hexagonal InTe in P-6m2 by r2SCAN+rVV10 → mean atomic volume 35.8 Å³ per atom [expt.: InTe (Fm-3m): volume = 29.22 Å³/atom (diffraction)]
monoclinic PbSnSSe in Pm, -0.75% uniaxial strain along [010] by DFT (LDA) → mean atomic volume 25.2 Å³ per atom
grattarolaite (Fe3PO7), -1.2% biaxial strain in the (0001) plane by LDA+U (remark: not the ground state; doubtful) → harmonic mean of the directional hole effective masses 1.764 m₀
tetragonal Zr3HfSi4O4 in I4mm by DFT-r2SCAN → electronic DOS in a window of about ±0.4 eV centered on the Fermi energy 0.109 states/eV per atom